Calculated properties

Compound; Space group; System; Method; Remark; Average volume per atom [Å^3/atom]; lab value
Cd3BiBr2Cl; Pm; -; PBEsol; -; 37.8; -
MoPt2 intermetallic; Immm; +0.8% (100) biaxial strain; HSE06; -; 15.1; unstrained MoPt2 (Immm): volume 14.77 Å³/atom (diffraction)
VTa3CN3; P3m1; -; vdW-DF2; -; 11.2; -
lutetium scandium aluminum oxide LuScAl2O6; R3; -; PBEsol; -; 9.9; -
scandium rhodium germanide ScRhGe; P-62m; -; r2SCAN+rVV10; -; 16.4; -
lanthanum rhodium zinc germanide LaRhZnGe2; I-4m2; -; r²SCAN; -; 18.9; -
lanthanum indate; P63/mmc; -2.4% (0001) biaxial strain; PET-OMat-S (machine-learned potential); -; 15.7; unstrained LaInO3 (Pnma): volume 13.97 Å³/atom (295 K, diffraction)
titanium niobium carbide Ti3NbC; Pm-3m; -; r²SCAN; -; 15.0; -
SnGe3C6; I-4m2; -; PBEsol; -; 11.3; -
SrPt2Al intermetallic; R-3m; -; LDA; -; 20.9; -
Be2CuAlTe4; I-42m; -; r2SCAN+SOC; -; 25.0; -
Si3C; P3m1; at 6 GPa; r²SCAN; -; 14.1; -
vacancy-ordered double perovskite cesium hexabromostannate; Fm-3m; -; PBEsol; -; 35.1; -
Mg5S3SeTe; Imm2; -; MS0; -; 25.3; -
ZnZr3N; Pmmm; -; HSE06; -; 17.7; -
ruthenium lead phosphide RuPb4P4; P1; -; BLYP; -; 29.0; -
aluminum sulfide; Imm2; -; LDA; -; 20.5; -
NiAu3; P63/mmc; -; EAM (force field); -; 15.6; -
calcium mercury fluoride CaHgF4; P4/nmm; superlattice with 2/2 periodicity; r²SCAN; -; 13.9; -
tantalum cobalt silicide TaCoSi; F-43m; -; AM05; -; 14.4; -
platinum indium phosphide Pt5InP; P4/mmm; -; PBEsol; -; 15.5; -
TiPd; P21/m; -; MACE-MPA-0 (machine-learned potential); doubtful; 15.6; TiPd (Pm-3m): volume 16.08 Å³/atom (diffraction)
Y3SbSe2; Immm; -; LDA; -; 24.4; -
Ni3Sn intermetallic; P63/mmc; -; r2SCAN+rVV10; -; 12.4; volume 12.89 Å³/atom (diffraction)
WZ aluminum arsenide; -; -; PBEsol; -; 23.0; AlAs (F-43m): volume 22.67 Å³/atom (diffraction)
yttrium zinc germanide YZn2Ge; P4/mmm; +2.4% (001) biaxial strain; HSE06; -; 19.6; -
Pt3Au; P-6m2; -; r2SCAN+rVV10; -; 15.8; -
lonsdaleite germanium; -; -; PET-MAD-S 1.6 (machine-learned potential); -; 23.0; Ge (Fd-3m): volume 22.63 Å³/atom (298 K, diffraction)
lithium mercury gallium telluride LiHg2GaTe4; I-42m; -; MACE-MPA-0 (machine-learned potential); -; 34.1; -
gadolinium gallium oxide Gd3GaO6; Cm; -; PBEsol; -; 14.8; Gd3GaO6 (Cmc21): volume 13.89 Å³/atom (diffraction)
yttrium titanium niobium germanide YTiNb2Ge2; P4mm; -; SCAN; -; 19.2; -
TiAl3-type TaPd3; -; -; EAM (force field); -; 15.7; volume 15.01 Å³/atom (diffraction)